DFT results

PW91 run on tetragonal ScH₂F (P4/mmm, tetragonal), constrained to the InH₂F lattice (remark: without LO-TO splitting) finished: highest zone-center phonon = 1604 cm⁻¹
HSE06@PBE run on SiO2 (P6322), at 8 GPa finished: theoretical smallest direct gap = 7.583 eV; vs observed: SiO2 (P42/mnm) at ambient pressure: optical gap = 8.75 eV (single crystal, 290 K, optical absorption threshold)
LDA (VWN) run on monoclinic AgInCl₄ (C2/m, monoclinic) finished: theoretical smallest direct gap = 1.641 eV
r2SCAN+D3(BJ) run on TeSe3 (P4/mmm), +1.6% uniaxial strain along [001], other dimensions held finished: density of states within about 0.2 eV of the Fermi level = 0.509 states/eV per atom, uniaxial stress, positive in tension = 1.704 GPa
DFT-PBEsol run on tetragonal In₃GaSe₄ (I4̄2m, tetragonal), constrained to the In₃GaTe₄ lattice finished: mean distance to the nearest neighbour = 2.735 Å, mean distance from the Se site to its 2 nearest neighbours = 2.560 Å
DFT (LDA) run on rhombohedral GeMo₂SnTe₆ (R3, rhombohedral), -0.5% isotropic strain within the (0001) plane finished: magnetic moment = 0.00 μB per atom
GW (G0W0 from PBE) run on cubic perovskite RbZnF3 (Pm-3m), +0.75% shear strain between [110] and [001] finished: theoretical band gap = 7.07 eV
MACE-MPA-0 (machine-learned potential) run on CdCu5O6 (P3m1) finished: bulk modulus = 116 GPa
MACE-MPA-0 (machine-learned potential) run on cubic Ti₃Ag (Pm3̄m, cubic) finished: longitudinal speed of sound in a polycrystal = 4.693 km/s, transverse speed of sound in a polycrystal = 1.689 km/s, elastic Debye temperature = 221.7 K
TPSS run on orthorhombic TaNbO₄ (Cmmm, orthorhombic), at 12 gigapascals finished: density of states within about 0.2 eV of the Fermi level = 0.436 states/eV per atom
DFT-PBEsol run on rhombohedral RhPt (R3̄m, rhombohedral) finished: density of states within about 0.2 eV of the Fermi level = 1.679 states/eV per atom, mean Fermi velocity = 4.362 10⁵ m/s
DFT-PBEsol run on orthorhombic Ba₂SrTi₃O₉ (Cmmm, orthorhombic), -1% isotropic strain within the (001) plane finished: electron effective mass = 0.56 electron masses
PET-MAD-S 1.6 (machine-learned potential) run on rhombohedral SnSi₄C₅ (R3m, rhombohedral) finished: volume = 11.5 Å³ per atom
Stillinger-Weber (force field) run on HgZnSSe (P3m1) finished: lowest optical phonon at the zone centre (negative if imaginary) = 68.91 cm⁻¹
DFT-PBE run on orthorhombic Sc₂AuCdGe₂ (Pmm2, orthorhombic) (remark: doubtful: it includes the strain energy of another functional's geometry) finished: formation energy = -0.47 eV per atom
rev-vdW-DF2 run on AlB2-type TiB₂ (P6/mmm, hexagonal) finished: density of states within about 0.2 eV of the Fermi level = 0.135 states/eV per atom
DFT-PBEsol run on α-Ta₂C (P3̄m1, trigonal), -2% isotropic strain within the (0001) plane finished: lattice constant a = 3.036 Å, lattice constant c = 4.982 Å, density = 15.62 g/cm³, mean distance to the nearest neighbour = 2.163 Å, shortest distance from C to its first shell of neighbours = 2.163 Å, longest distance from C to its first shell of neighbours = 2.163 Å; vs observed: unstrained Ta2C (P-3m1): density = 15.1 g/cm³ (298 K); unstrained Ta2C (α, hexagonal, P-3m1): a = 3.091 Å
PET-OMAD-S (machine-learned potential) run on InGaAsP (Pmm2) finished: shear modulus (Hill average) = 32.10 GPa, Young's modulus (Hill average) = 82.54 GPa, Poisson's ratio (Hill average) = 0.285, Vickers hardness (empirical estimate) = 4.848 GPa, longitudinal speed of sound in a polycrystal = 4.613 km/s, transverse speed of sound in a polycrystal = 2.528 km/s
PET-OMat-S (machine-learned potential) run on tetragonal RuNi₂Cu₂ (I4/mmm, tetragonal) (remark: without LO-TO splitting) finished: highest zone-center phonon = 269 cm⁻¹
revPBE run on monoclinic C₂Si₃ (Cm, monoclinic), -3.6% [100] uniaxial strain, lateral dimensions fixed finished: theoretical band gap = 0.00 eV
DFT-PBE run on monoclinic Mn₃HgS₃Se (Pm, monoclinic) finished: formation energy = -0.54 eV per atom
PET-OMat-S (machine-learned potential) run on SnSe₂, two-dimensional crystal (remark: without LO-TO splitting) finished: highest zone-center phonon = 251 cm⁻¹
DFT-PBE run on orthorhombic HfGeSi₂O₈ (Pmmm, orthorhombic), uniaxial strain ∥ [100]: +1.2% finished: lattice constant a = 2.915 Å, lattice constant b = 6.357 Å, lattice constant c = 6.351 Å, density = 6.142 g/cm³, mean distance to the nearest neighbour = 1.865 Å, shortest distance from Ge to its first shell of neighbours = 1.823 Å
PET-MAD-S 1.6 (machine-learned potential) run on Na3Bi (Fm-3m) finished: volume = 27.4 Å³ per atom
rigid-ion Morse (force field) run on petedunnite (CaZnSi₂O₆) finished: volume = 11.1 Å³ per atom; vs observed: volume = 11.18 Å³/atom (diffraction)
DFT (LDA) run on ZnGeN2 (R3m), +1.6% biaxial strain in the (0001) plane finished: lattice constant a = 3.208 Å, lattice constant c = 15.47 Å, density = 6.001 g/cm³, mean distance to the nearest neighbour = 1.872 Å, shortest distance from Ge to its first shell of neighbours = 1.776 Å, longest distance from Ge to its first shell of neighbours = 1.976 Å
DFT-PBE run on rhombohedral HgZnSn₂O₆ (R3, rhombohedral), +1.2% isotropic strain within the (0001) plane (remark: doubtful) finished: hole mass (harmonic mean over directions) = 3.436 m_e
DFT-PBEsol run on rhombohedral Li₂TaNbO₆ (R3, rhombohedral), at 6 gigapascals finished: theoretical band gap = 4.07 eV
PBE+D3(BJ) run on monoclinic CuH₄BiO₄ (P2/m, monoclinic) (remark: doubtful) finished: density of states within about 0.2 eV of the Fermi level = 0.133 states/eV per atom
DFT-PBEsol run on trigonal Ga₄Al₄P₇As (P3m1, trigonal), uniaxial strain ∥ [0001]: +0.5% finished: mean transverse strain = -0.094 %
DFT-PBEsol run on tetragonal Ba₂TiNbO₆ (P4/mmm, tetragonal), at 7.5 gigapascals finished: density of states within about 0.2 eV of the Fermi level = 0.187 states/eV per atom
r2SCAN+rVV10 run on SnZnO2 (P4mm) finished: theoretical band gap = 1.67 eV